## potassium magnesium phosphate (KMgPO$_4$) (space group P2$_1$/c)
r2SCAN meta-GGA results
cell volume per atom: 15 Å^3/atom

## PtCu$_5$Al$_4$ (space group P3m1), -1.2% (0001) biaxial strain
WC results
remark: doubtful
density of states within about 0.2 eV of the Fermi energy: 0.288 states/eV per atom

## TaNb$_2$WS$_8$ (space group P$\bar{6}$m2)
rev-vdW-DF2 results
cell volume per atom: 19 Å^3/atom

## BaSrLi$_2$P$_2$ (space group P$\bar{3}$m1)
MACE-MPA-0 (machine-learned potential) results
lowest q = 0 optical phonon frequency ν$_{opt}$ (minus sign if imaginary): 72.10 1/cm

## Cu$_3$Ag$_2$In (space group C2)
DFT (PBEsol) results
calculated VBM–CBM gap: 0.0 eV

## Pb7Se3Te4 (space group R-3m), +1.6% uniaxial strain along [0001]
TM results
calculated E$_g$^dir: 0.715 eV

## EuNi$_2$In$_2$ (space group C2/m)
HSE06 hybrid DFT results
cell volume per atom: 21 Å^3/atom

## FeNaP2Ru (space group No. 119)
r2SCAN meta-GGA results
density of states within about 0.2 eV of the Fermi energy: 0.583 states/eV per atom

## TiNiCo$_6$ (space group P4/mmm), P4/mmm configuration, 33% heteroatomic pairs
N12 results
calculated VBM–CBM gap: 0.0 eV

## tin monoxide (SnO) (space group Cmce)
HSE06+D3 results
calculated VBM–CBM gap: 2.1 eV
measured: SnO (P4/nmm): band gap = 0.7 eV

## Mg$_2$VO$_3$ (space group Immm), under uniaxial strain of +2% in the [010] direction, other dimensions fixed
PBEsol+DMFT results
largest lasting magnetic moment of any d shell in the paramagnetic regime: 2.911 Bohr magnetons
max. instantaneous d moment: 2.985 Bohr magnetons

## Pb$_6$SSe$_3$Te$_2$ (space group P3m1)
PET-OMAD-S (machine-learned potential) results
remark: without LO-TO splitting
maximum zone-center phonon frequency (no LO-TO splitting): 194 1/cm